{"compound": "Zr5NiZn4", "space_group": "P4/mmm", "method": "r²SCAN+rVV10", "volume per atom [Å³ per atom]": 18}
{"compound": "trigonal Ga3InMgBa", "space_group": "P3m1", "method": "DFT (PBEsol)", "theoretical electronic band gap [eV]": 0.0}
{"compound": "TaCo2", "space_group": "Fd-3m", "system": "Re substituting for Ta, 1 in 8", "method": "HSE06 hybrid DFT", "remark": "doubtful", "substitutional energy [eV]": -0.4}
{"compound": "orthorhombic RbSb(001)", "space_group": "P2_12_12_1", "system": "19.1-Å-thick slab", "method": "optB86b-vdW", "theoretical electronic band gap [eV]": 0.7, "measured": "bulk RbSb (P212121): band gap 0.88 eV"}
{"compound": "Sc4In2AlN7", "space_group": "Cm", "method": "optPBE-vdW", "theoretical widest band gap in the vicinity of the Fermi level [eV]": 1.252, "theoretical E_LUMO − E_HOMO [eV]": 1.252}
{"compound": "orthorhombic RuCaO3", "space_group": "Pnma", "method": "r2SCAN meta-GGA", "remark": "doubtful: it includes the strain energy of another functional's geometry", "formation energy per atom [eV atom⁻¹]": -2.0}
{"compound": "MoSi2-type PdTi2", "space_group": "I4/mmm", "method": "SG4", "D(E) averaged from about 0.4 eV below to about 0.4 eV above E_F [states/eV per atom]": 0.784}
{"compound": "hexagonal LaBr3", "space_group": "P63/m", "system": "(0001) surface, 20.0 Å film", "method": "HSE06 hybrid DFT", "theoretical electronic band gap [eV]": 4.6, "measured": "bulk LaBr3 (P63/m): band gap 5.9 eV"}
{"compound": "cubic HgMg3Se4", "space_group": "P-43m", "system": "antimony incorporated on the selenium sublattice, sublattice concentration 1/16", "method": "DFT (PBEsol)", "substitutional energy [eV]": 2.9}
{"compound": "TiTaSn4", "space_group": "I4/mcm", "system": "Mo substituting for Ti, 1 in 4", "method": "HSE06 hybrid DFT", "D(E) averaged from about 0.4 eV below to about 0.4 eV above E_F [states/eV per atom]": 0.440}
{"compound": "orthorhombic CdCeCsSe3", "space_group": "Cmcm", "system": "iodine incorporated on the selenium sublattice (4-fold site), sublattice concentration 1/18", "method": "HSE06 hybrid DFT", "remark": "doubtful", "theoretical widest band gap in the vicinity of the Fermi level [eV]": 2.861, "measured": "undoped CdCeCsSe3 (orthorhombic, Cmcm): band gap 2.4 eV"}
{"compound": "Sc6SiSe5", "system": "(010) slab, ~12 Å thick ({110} of the parent cubic lattice), outermost Sc replaced by Fe", "method": "r2SCAN meta-GGA", "electron work function [eV]": 4.6}
{"compound": "orthorhombic CaBa2F6(010)", "space_group": "Immm", "system": "11.9-Å-thick slab", "method": "DFT (PBEsol)", "CBM depth below vacuum [eV]": 2.9}
{"compound": "Cs8Rb2KNaAs4", "space_group": "Imm2", "method": "DFT-LDA", "remark": "doubtful: it includes the strain energy of another functional's geometry", "mixing energy relative to Cs4RbKAs2 and Cs4RbNaAs2 in the P-6m2 structure [meV per atom]": -0.530}
{"compound": "Sc2S2BrI", "system": "neutral scandium vacancy (next to 2 I and 4 S) in a sheet, supercell of 36 atoms", "method": "HSE06 hybrid DFT", "theoretical widest band gap in the vicinity of the Fermi level [eV]": 1.865, "theoretical E_LUMO − E_HOMO [eV]": 0.000, "net magnetic moment of the simulation cell (spin only) [μB]": 1, "highest spin magnetic moment among all atomic sites [μB]": 0.214}
{"compound": "monoclinic AgBrCl", "space_group": "Cm", "system": "2D sheet, 1L", "method": "HSE06+D3(BJ)", "D(E) averaged from about 0.2 eV below to about 0.2 eV above E_F [states/eV per atom]": 0.817}